Simulation summary

crystal; symmetry; system; functional; remark; result; experimental value
Ge1 N4 Sn1 Zn2; I-4, No. 82; ε_[001] = +0.5%, uniaxial; r2SCAN; -; "lowest optical phonon at the zone centre (negative if imaginary) 154.8 cm⁻¹; mean lattice thermal conductivity at 300 K 43.72 W/(m K); lattice thermal conductivity across the c axis at 300 K 42.38 W/(m K); lattice thermal conductivity along the c axis at 300 K 46.40 W/(m K); mean lattice thermal conductivity at 300 K with a single isotope of each element 47.35 W/(m K)"; -
Rb₂O (rubidium oxide); P-3m1, No. 164; -; HSE06; doubtful: it includes the strain energy of another functional's geometry; energy of formation -0.86 eV/atom; Rb2O (Fm-3m): formation enthalpy = -339 kJ/mol (298 K)
AlSb (aluminum antimonide); P6₃/mmc, No. 194; -; RPA@r²SCAN; -; energy of formation -0.07 eV/atom; AlSb (F-43m): formation enthalpy = -50.4 kJ/mol, or -0.2612 eV/atom (298 K, tabulated standard enthalpy)
Si4C3Ge; I-42m; +0.8% uniaxial strain along [001]; r2SCAN; -; "energy relative to the unstrained cell 0.605 meV/atom; uniaxial stress, positive in tension 1.993 GPa"; -
La2 Ni3 Sn1; P-6m2, No. 187; -; LDA; -; density of states within about 0.2 eV of the Fermi level 0.735 states/eV per atom; -
C3 Hf1 Nb1 Ti1; I4mm, No. 107; -; r2SCAN; -; volume 11.3 Å³/atom; -
Au1 In1 Li1 Y1; F-43m, No. 216; -; M06-SX; -; computed band gap 0.15 eV; -
Sc2NiZn; Fm-3m; -; PET-OMat-S (machine-learned potential); -; lowest optical phonon at the zone centre (negative if imaginary) 66.43 cm⁻¹; -
AlCu; P6/mmm; +2.4% uniaxial strain along [1-100], other dimensions held; PBEsol; -; "density of states within about 0.2 eV of the Fermi level 0.310 states/eV per atom; uniaxial stress, positive in tension 4.456 GPa"; -
Al2 Cu1; C2/m, No. 12; -; PBEsol; -; "electron-phonon coupling constant λ 0.364; electrons' mean free path at 300 K 14.18 nm"; -
Au2 Ga4 Sc1; R-3m, No. 166; -; r2SCAN; -; "density 9.499 g/cm³; mean distance to the nearest neighbour 2.639 Å; lattice constant a 4.350 Å; lattice constant c 22.97 Å; mean distance from the Au site to its 11 nearest neighbours 2.869 Å"; -
Al1 Ga1 N3 Sc1; I4mm, No. 107; -; PBEsol; -; energy of formation -1.14 eV/atom; -
Cd1 Pb2 S3; Immm, No. 71; -; HISS; -; computed band gap 1.43 eV; -
Cu2 Mg1 Se1 Si1 Te3; Cm, No. 8; +2.25% (001) biaxial strain, out-of-plane dimension fixed; HSE06; without LO-TO splitting; top optical phonon 370 cm-1; -
Nb3W5; Im-3m; -; PBEsol; -; bulk modulus 268 GPa; -
Se5 Sn1 Zn4; I-4, No. 82; -; HSE06; -; computed smallest direct gap 2.139 eV; -
Al2 Ta1; P4/nmm, No. 129; -; PBEsol; -; resistivity times mean free path, ρλ (along c) 13.43 10⁻¹⁶ Ω m²; -
In5 Pd2 Sr1; Immm, No. 71; -; MACE-MPA-0 (machine-learned potential); -; lowest optical phonon at the zone centre (negative if imaginary) 45.84 cm⁻¹; -
As1 Ga2 In1 Sb2; P3m1, No. 156; -; BEEF-vdW; -; volume 30.8 Å³/atom; -
ZrSnSeTe3; P3m1; -; HSE06; -; computed band gap 0.00 eV; -
L12 Ni3Fe; Pm-3m; -2% uniaxial strain along [110]; r2SCAN; without LO-TO splitting; top optical phonon 306 cm-1; -
As1 Ga5 P1 Sb3; Imm2, No. 44; same cell size and shape as Al₅PAsSb₃; PBE0; -; computed band gap 1.38 eV; -
TaPt2S3Se3; P3m1; -; r²SCAN+rVV10; doubtful: it includes the strain energy of another functional's geometry; energy of formation -0.65 eV/atom; -
Hg1 P2 Rb4; R-3m, No. 166; -; PBE0; -; computed smallest direct gap 2.161 eV; -
Ge5C; P21; +1.5% uniaxial strain along [010]; PBEsol; without LO-TO splitting; top optical phonon 545 cm-1; -
Au1 Ca4 Cu3 Ga2; Cm, No. 8; -; r2SCAN; -; "density of states within about 0.4 eV of the Fermi level 0.466 states/eV per atom; highest zone-centre vibration of the computed cell 211.5 cm⁻¹; energy of mixing from Ca2Cu2Ga and Ca2Au2Ga in the Immm structure -8.794 meV/atom"; -
Cr1 Fe2 N1 Zn1; P4/mmm, No. 123; -; PBEsol; -; bulk modulus 206 GPa; -
CsICl₂ (cesium dichloroiodide); P6₃/mmc, No. 194; -; r2SCAN; -; static permittivity 5.4; -
Nb1 Ti5; P6/mmm, No. 191; -; LDA; -; density of states within about 0.4 eV of the Fermi level 1.270 states/eV per atom; -
P1 S2 Se1 Zn1; P-1, No. 2; -; rVV10; -; energy of formation -0.43 eV/atom; -
Au1 N1 Pd1 Sr2; P4/mmm, No. 123; same cell size and shape as Sr₂PdCuN; LDA; -; density of states within about 0.2 eV of the Fermi level 0.303 states/eV per atom; -
Ga3 N2 Sb1; Cm, No. 8; -; HSE06; doubtful; density of states within about 0.4 eV of the Fermi level 0.117 states/eV per atom; -